{"compound": "PtNi2Al3", "space_group": "P-3m1", "system": "(10-10) face, film thickness 7.2 Å", "method": "HSE06 hybrid DFT", "remark": "doubtful", "electronic DOS in a window of about ±0.2 eV centered on the Fermi energy [states/eV per atom]": 0.323}
{"compound": "ordered PbSe0.25Te0.75", "space_group": "Pm", "method": "evGW0@r2SCAN", "theoretical maximum gap around the Fermi energy [eV]": 0.538, "theoretical occupied-unoccupied gap [eV]": 0.538}
{"compound": "Mg2TeCl2", "space_group": "R-3m", "method": "r2SCAN+D3(BJ)", "ΔEf [eV per atom]": -1.64}
{"compound": "MgRuRhSi", "space_group": "F-43m", "system": "Ge substituting for Si, 1 in 8", "method": "rev-vdW-DF2", "remark": "doubtful: it includes the strain energy of another functional's geometry", "substitutional energy [eV]": 0.80}
{"compound": "VNi3", "system": "(10-10) film, about 8 Å thick, with Cu for the outermost Ni", "method": "DFT (PBEsol)", "electronic DOS in a window of about ±0.2 eV centered on the Fermi energy [states/eV per atom]": 0.754}
{"compound": "Sr3Mg2Al4", "space_group": "C2/m", "system": "(010) surface, 7.2 Å film", "method": "r2SCAN meta-GGA", "theoretical E_gap [eV]": 0.00}
{"compound": "LaFe2Si", "system": "film with its surfaces parallel to the (11-20) planes, roughly 8 angstroms thick, using the ordered phase's crystallographic axes, outermost iron atoms replaced by nickel", "method": "HSE06 hybrid DFT", "remark": "doubtful", "WF [eV]": 3.37}
{"compound": "Sr2In3Bi2", "space_group": "C2/m", "system": "(110) face, film thickness 9.5 Å", "method": "TM", "WF [eV]": 3.21}
{"compound": "RuIr3", "space_group": "I4/mmm", "system": "iron replacing iridium (site 2 of 2), 1 of 24 replaced", "method": "DFT (PBEsol)", "electronic DOS in a window of about ±0.4 eV centered on the Fermi energy [states/eV per atom]": 0.895, "spin polarization P close to the Fermi level [%]": -0.09, "maximum site-projected spin moment [μ_B]": 2.173}
{"compound": "ordered Sr0.75Ca0.25Al2", "space_group": "P3m1", "system": "lanthanum replacing strontium (next to 12 Al and 4 Sr), 1 of 9 replaced", "method": "mBEEF", "electronic DOS in a window of about ±0.4 eV centered on the Fermi energy [states/eV per atom]": 0.458}
{"compound": "Mg2VO4", "space_group": "Fd-3m", "system": "iron replacing vanadium, 1 of 4 replaced", "method": "r2SCAN meta-GGA", "substitutional energy [eV]": 2.31}
{"compound": "RuCo2Ni", "space_group": "P4/mmm", "method": "r2SCAN+rVV10", "electronic DOS in a window of about ±0.4 eV centered on the Fermi energy [states/eV per atom]": 0.874, "spin polarization P close to the Fermi level [%]": -28.79, "maximum site-projected spin moment [μ_B]": 2.014}
{"compound": "Ni2AuZn", "space_group": "Pmmn", "system": "(100) face, film thickness 8.5 Å", "method": "DFT-LDA", "remark": "doubtful: the cells may differ in a second way, such as a distortion that only some of them made, so their differences needn't come from the stated change", "electronic DOS in a window of about ±0.2 eV centered on the Fermi energy [states/eV per atom]": 1.051}
{"compound": "HfTiSe3Te", "space_group": "P21/m", "method": "HSE06+D3(BJ)", "remark": "doubtful: the average over energy may be far from the value at the Fermi level itself, and can even change the other way", "electronic DOS in a window of about ±0.4 eV centered on the Fermi energy [states/eV per atom]": 0.203}
{"compound": "Mn2CoAl3", "space_group": "P4/mmm", "method": "DFT (PBEsol)", "lattice parameter a [angstrom]": 2.767, "lattice parameter c [angstrom]": 9.592}
{"compound": "ordered Ga0.8Al0.2Sb", "space_group": "I-4m2", "system": "(100) face, film thickness 8.7 Å", "method": "HSE06 hybrid DFT", "average distance from each atom to its closest neighbor [angstrom]": 2.647, "slab thickness between the outermost nuclei [angstrom]": 7.133, "shortest interatomic distance d_min [angstrom]": 2.631}
{"compound": "K4TlInCl6", "space_group": "C2/m", "method": "MACE-MPA-0 (machine-learned potential)", "ΔEf [eV per atom]": -1.72}
{"compound": "Ca2Ti3PbO10", "space_group": "P-1", "method": "MACE-MPA-0+D3(BJ) (machine-learned potential)", "ΔEf [eV per atom]": -2.87}
{"compound": "tetragonal BaWO4", "system": "gadolinium replacing barium, 1 of 4 replaced", "method": "r2SCAN meta-GGA", "substitutional energy [eV]": 1.18}
{"compound": "Y3Ir", "space_group": "Pnma", "system": "(010) face, film thickness 13.8 Å", "method": "HSE06 hybrid DFT", "remark": "doubtful: it includes the strain energy of another functional's geometry", "γ_surf [J/m^2]": 1.00}
{"compound": "ZrTiNb2Si8", "space_group": "C222", "method": "PET-OMat-S (machine-learned potential)", "Hill shear modulus [GPa]": 114.7, "VRH-averaged elastic modulus E [GPa]": 274.5, "maximum zone-centre vibrational frequency of the computational cell [cm-1]": 405.3, "TiNbSi4–ZrNbSi4 mixing energy (F222 endmembers as reference) [meV per atom]": 2.121, "Poisson's ratio (Voigt–Reuss–Hill average)": 0.197, "isotropic aggregate VP [km s⁻¹]": 7.756}
{"compound": "M'-YTaO4", "system": "copper replacing tantalum, 1 of 4 replaced", "observed": "YTaO4 (P2/c): optical gap = 5.1 eV (at an unstated temperature, from absorption and luminescence, on a powder)", "method": "sX-LDA", "theoretical maximum gap around the Fermi energy [eV]": 3.367, "theoretical occupied-unoccupied gap [eV]": 1.424}
{"compound": "Y6In5Ga", "space_group": "Cmmm", "system": "(100) face, film thickness 7.8 Å", "method": "HSEsol", "electronic DOS in a window of about ±0.2 eV centered on the Fermi energy [states/eV per atom]": 0.840}
{"compound": "Nb3V2W3", "space_group": "Cmmm", "method": "HSE06 hybrid DFT", "V/N [Å³ per atom]": 15.9}